Simulation summary

compound; symmetry; system; functional; remark; result; experiment
ZrS2; P-3m1; -; r2SCAN+rVV10; -; volume per atom 22.8 A^3/atom; -
PtPd2Ni5Si8; Pm; -; PET-OMat-S (machine-learned potential); -; "isotropic shear modulus μ (Hill approximation) 58.55 GPa; Young's modulus E in the Hill approximation 156.4 GPa"; -
t-HfO2; -; -; SCAN; -; theoretical band gap Eg 5.11 eV; HfO2 (phase not stated): band gap = 6.0 eV
RbAuSe; Cmcm; under biaxial strain of +0.8% in the (100) plane; GGA-PBEsol; without LO-TO splitting; highest optical phonon frequency at Γ 234 cm^-1; -
Hf8O13; R-3; under biaxial strain of -1.6% in the (10-10) plane; GGA-PBE; -; volume per atom 13.9 A^3/atom; -
W2SeTe3; P3m1; -; rev-vdW-DF2; -; volume per atom 24.3 A^3/atom; -
SnSe2; -; 2D sheet; HSEsol; -; ionization energy 6.55 eV; -
CaLi2; I4/mmm; -; PET-OMat-S (machine-learned potential); -; volume per atom 27.2 A^3/atom; CaLi2 (Fd-3m): volume = 28.94 Å³/atom (diffraction)